First-principles data

Formula	Symmetry	Case	Functional	Remark	Result	lab value
Nb4C3	R3m	-	PBEsol	-	computed energy gap 0.0 eV	-
Al$_{5}$GaSb$_{6}$	Pm, #6	neutral Al$_{\mathrm{Sb}}$ (site 6 of 6), vs. pure elements, 24 atoms/cell	revPBE+D3(BJ)	doubtful: it includes the strain energy of another functional's geometry	E$_{f}$ 2.5 eV	-
Rh$_{4}$CuCoO$_{8}$	F$\bar{4}$3m, #216	-	PBE	doubtful: it includes the strain energy of another functional's geometry	enthalpy of mixing ΔH$_{mix}$ from the Fd$\bar{3}$m end members CuRh$_{2}$O$_{4}$ and CoRh$_{2}$O$_{4}$ -6.502 meV/atom	-
ordered InSe$_{0.5}$S$_{0.5}$	Cm, #8	nanosheet, N = 2 layers	PBE+D3(BJ)	doubtful	conduction band minimum below the vacuum level 3.9 eV	-
Si$_{2}$CGe	Cm, #8	As$_{\mathrm{Ge}}$ (site 1 of 2), 25% As doping	PBE+D3(BJ)	-	electronic density of states near the Fermi level (within about 0.4 eV) 0.147 states/eV per atom	-
BiSbTe	P3m1	-	PET-MAD-S 1.6 (machine-learned potential)	-	lowest q = 0 optical phonon frequency ν$_{opt}$ (minus sign if imaginary) 19.08 1/cm	-
MnFeCo6Si8	R3	-	LDA	-	electronic density of states near the Fermi level (within about 0.4 eV) 0.672 states/eV per atom; near-E$_{F}$ spin polarization -8.93 %; highest spin moment of any atom 0.272 μB	-
spinel CdY$_{2}$Se$_{4}$	-	-	PBE	-	hole effective mass (harmonic mean over directions) 0.346 m_0	-
ordered Hf$_{0.5}$Ti$_{0.5}$O$_{2}$	C2/m, #12	neutral V$_{\mathrm{O}}$ (site 1 of 4), 36 atoms per supercell	HSEsol	-	computed maximum gap around the Fermi energy 3.126 eV; computed energy gap between occupied and unoccupied states 1.591 eV	Hf0.5Ti0.5O2 (orthorhombic, Pbcn): optical gap 3.42 eV (film, annealed, indirect allowed transition, XPS Hf:Ti 0.38:0.62, optical absorption)
NaNCO	R3m, #160	(11$\bar{2}$0) surface plane, t$_{film}$ = 6.9 Å	PBEsol	doubtful: it includes the strain energy of another functional's geometry	γ$_{surf}$ 0.2 J/m²	-
1T-HfS2	P-3m1	sheet, 1 layer	PBE+D3(BJ)	-	formation energy -1.6 eV atom⁻¹	-
ordered AlP$_{0.4}$As$_{0.6}$	R3m, #160	neutral Al$_{\mathrm{P}}$ (site 2 of 2), 70 atoms per supercell	r2SCAN	-	computed maximum gap around the Fermi energy 0.518 eV; computed energy gap between occupied and unoccupied states 0.000 eV	-
NaCl-type lanthanum antimonide	-	neutral V$_{\mathrm{Sb}}$, 32 atoms per supercell	r2SCAN	-	average outward breathing displacement of the defect's nearest neighbours 0.067 Å; maximum displacement of a host atom from its unrelaxed position 0.067 Å	-
molybdenum	-	(110) surface plane, t$_{film}$ = 20.1 Å	PBEsol	-	electronic density of states near the Fermi level (within about 0.2 eV) 0.777 states/eV per atom	-
WSSe	R3m, #160	nanosheet, N = 3 layers	PET-MAD-S 1.6+D3(BJ) (machine-learned potential)	-	cleavage energy 0.5 J/m²	-
fcc Ir	Fm-3m	(001) surface, 11.5 Å film	optB86b-vdW	-	vacuum work function 5.8 eV	work function 5.86 eV ((001) face, photoemission in a two-photon photoemission setup)